Computed values

## NiCuAl (Cmcm), (010) in-plane biaxial strain of -1.2%
DFT-PBEsol results
volume: 11.5 Å³ per atom

## Ba4CaSe5 (R-3m), under +2.25% shear between [0001] and [1-100]
DFT-r2SCAN results
energy relative to the unstrained cell: 1.752 meV/atom
shear stress: 0.729 GPa

## NbAg2Au (I4/mmm)
DFT-PBEsol results
elastic Debye temperature: 251.5 K

## Ba2HfPdO6 (Fm-3m)
PET-OMAD-S (machine-learned potential) results
bulk modulus: 161 GPa

## BaSiSe3 (C2/m)
HISS results
volume: 28.9 Å³ per atom

## AgZn2InO4 (I-42m)
r2SCANh results
theoretical band gap: 0.90 eV

## CBrN (Pmmn), under 6 GPa
HSE06+D3 results
volume: 16.9 Å³ per atom

## InGaAl3Sb5 (Imm2)
TM results
mean electron effective mass: 0.11 electron masses

## BaLuTe2 (P4/mmm)
MACE-MPA-0 (machine-learned potential) results
volume: 35.8 Å³ per atom

## HfWNbC3 (I4mm)
DFT-PBEsol results
bulk modulus: 315 GPa

## NaAg4Cl5 (I4/mmm), ε_[001] = -0.75%, uniaxial
DFT-HSE06 results
theoretical smallest direct gap: 3.922 eV
energy relative to the unstrained cell: 0.129 meV/atom
uniaxial stress, positive in tension: -0.250 GPa

## GeNb3C3Sn (Pmm2), +0.5% biaxial strain in the (001) plane
r2SCAN+rVV10 results
lowest optical phonon at the zone centre (negative if imaginary): 40.80 cm⁻¹

## Ca3AlN (Pm-3m)
DFT-r2SCAN results
formation energy: -0.59 eV per atom

## Si4GeSn3 (R3m), +2% biaxial strain in the (0001) plane, other dimensions held
r2SCAN+SOC results
density of states within about 0.2 eV of the Fermi level: 0.120 states/eV per atom

## gallium arsenate (GaAsO4) (F-43m)
r2SCAN+D3(BJ) results
remark: without LO-TO splitting
highest zone-center phonon frequency: 1095 cm⁻¹

## Hg5SeTe4 (I-4m2)
DFT-PBEsol results
theoretical band gap: 0.00 eV

## α-B (R-3m), at 10 GPa
DFT-r2SCAN results
elastic constant C33: 691.2 GPa
elastic constant C44: 229.5 GPa
Poisson's ratio (Hill average): 0.152
longitudinal speed of sound in a polycrystal: 14.67 km/s
transverse speed of sound in a polycrystal: 9.397 km/s
elastic Debye temperature: 1612 K
experiment: B (beta-rhombohedral, R-3m) at ambient pressure: Debye temperature 1219 K; B (phase not stated) at ambient pressure: Poisson's ratio 0.2, longitudinal speed of sound 14.2 km/s (ceramic, ultrasonic velocity), transverse speed of sound 9 km/s

## LaZn3Ga (I4mm)
DFT (LDA) results
density of states within about 0.2 eV of the Fermi level: 0.420 states/eV per atom

## Nb4B2SnAs (P-6m2)
DFT-PBEsol results
volume: 15.3 Å³ per atom

## BaCd2AgZn (I4mm)
SevenNet-l3i5 (machine-learned potential) results
lowest optical phonon at the zone centre (negative if imaginary): 52.19 cm⁻¹

## ZnSc2ZrN4 (I-4)
DFT-HSE06 results
theoretical band gap: 3.75 eV

## Cs2SnCl2I2 (I4/mmm)
DFT-PBEsol results
formation energy: -1.49 eV per atom

## HfZr2PbO8 (I-42m), under 2.5 GPa
DFT-r2SCAN results
change in volume: -1.338 %

## delta-Sb2Te, (10-10) in-plane biaxial strain of +1.5%
vdW-DF-cx results
density of states within about 0.2 eV of the Fermi level: 0.082 states/eV per atom
energy relative to the unstrained cell: 2.684 meV/atom
mean in-plane stress, positive in tension: 0.850 GPa

## Na6OSe2 (P-3m1)
DFT-HSE06 results
formation energy: -1.14 eV per atom

## ZrTi3S8 (P1)
DFT-PBEsol results
bulk modulus: 79 GPa

## HgHfPd (P4/nmm)
DFT-PBEsol results
remark: without LO-TO splitting
highest zone-center phonon frequency: 171 cm⁻¹

## LaAuGe2 (R-3m)
DFT-PBEsol results
bulk modulus: 92 GPa

## molybdenum trisulfide (MoS3) (Imma)
DFT-r2SCAN results
volume: 19.3 Å³ per atom

## MgHg5Se4Te2 (P31m)
PET-OMat-S+D3(BJ) (machine-learned potential) results
formation energy: -0.29 eV per atom

## ScPtPd2 (P4/mmm), under 5 GPa
DFT-PBEsol results
lowest optical phonon at the zone centre (negative if imaginary): 137.5 cm⁻¹

## Fe (Fm-3m), at 2.5 GPa
DFT-PBEsol results
remark: doubtful
volume: 9.8 Å³ per atom
experiment: Fe (Fm-3m) at ambient pressure: volume 11.58 Å³/atom (diffraction)